Simulation summary

a hybrid's calculation of manganese's light (HSE06 ΔSCF on r2SCAN+U's structure, scaled to measurement) predicts that Ag2MgSiS4 (I-42m) has a luminescence energy of divalent manganese of 1.961 eV. RPBE gives Ti6GaGe (P-6m2) (remark: −3.62 eV on another face) an adsorption energy of atomic sulfur at the GGA-RPBE level of -2.92 eV. r²SCAN gives KNaNdTaO5 (P4/nmm) a self-trapped hole level depth of 2.61 eV and a self-trapped hole (STH) binding energy of 0.81 eV. DD-RSH-CAM with spin-orbit coupling predicts that bismuth scandate (R3c) has a computed bandgap of 4.5 eV. r²SCAN gives BaMg2(PO4)2(10-11) surface (P-3) a VBM depth below vacuum of 6.6 eV. r²SCAN gives Ag3Rh2IrS6 (C2/m) a density of 6.51 g/cm^3, a formation energy ΔE_cp relative to the most competing phases of 0 meV/atom and a cohesive energy per atom of 4.14 eV atom⁻¹. r²SCAN predicts that GdRu2Si (Cmcm) has a formation energy per atom of -0.5 eV atom⁻¹. r2SCAN+rVV10 gives baddeleyite-type niobium oxynitride a magnetic moment per atom of 0.0 μB/atom. r²SCAN gives magnesium antimonate(110) surface (P4_2/mnm) a VBM depth below vacuum of 7.7 eV. r2SCAN+rVV10 predicts that NaSrHg (I4/mmm) has a formation energy per atom of -0.3 eV atom⁻¹. GGA-PBEsol gives Cu32MgHg15O64 (I-4) a formation energy per atom of -0.5 eV atom⁻¹. r²SCAN gives orthorhombic perovskite lanthanum gallate(120) surface a surface energy of 1.3 J/m^2. r2SCAN+rVV10 gives ordered GeTe0.75S0.25 (R3m) a B_0 of 39 GPa. r²SCAN gives La3NiPt(001) surface (P2_1/m) a surface energy of 0.8 J/m^2. r²SCAN predicts that Sr3Bi2Se6 (C2/m) has a density of 5.72 g/cm^3, a formation energy ΔE_cp relative to the most competing phases of 35 meV/atom and a cohesive energy per atom of 3.74 eV atom⁻¹. HSE predicts that Ba3SnO5 (I4/mcm) has a computed minimum direct energy gap of 2.90 eV. r²SCAN gives C40 CrSi2 (P6222) a computed band gap volume deformation potential of -0.43 eV, a band gap pressure coefficient of 2.0 meV per GPa and a computed volume deformation potential of the minimum direct band gap of -1.20 eV. r2SCAN+rVV10 gives TiMoB2 (Amm2) a formation energy per atom of -0.9 eV atom⁻¹. r²SCAN predicts that Mg2BiN(20-21) surface (P6_3/mmc) has a surface energy of 0.8 J/m^2. r2SCAN+rVV10 gives Tl2TeS4 (C2/m) a density of 5.99 g/cm^3, a formation energy ΔE_cp relative to the most competing phases of 34 meV/atom and a cohesive energy per atom of 3.00 eV atom⁻¹. r2SCAN+rVV10 predicts that ordered Hg0.5Zn0.5SnSb2 (I-4) has an elongation of the Wulff polyhedron of 1.14, a flatness of the equilibrium crystal shape of 1, a Wulff area fraction of the main facet family of 24 %, a mean specific surface energy of the Wulff polyhedron of 0.57 J/m^2, an energy of formation of a 5 nm nanocrystal of 0.124 eV atom⁻¹ and a degree of sphericity of the equilibrium crystal habit of 0.97. r²SCAN gives LaNb2Ge2 (I4/mmm) a shear modulus of 52 GPa and a Young's modulus E of 136 GPa. r²SCAN gives ordered ZnSe0.5S0.5 (I-42d) a density of 4.76 g/cm^3, a formation energy ΔE_cp relative to the most competing phases of 6 meV/atom and a cohesive energy per atom of 3.01 eV atom⁻¹. RPBE predicts that the (110) surface of B2 CoAl (Pm-3m) has an adsorption energy of atomic oxygen at the GGA-RPBE level of -0.392 eV.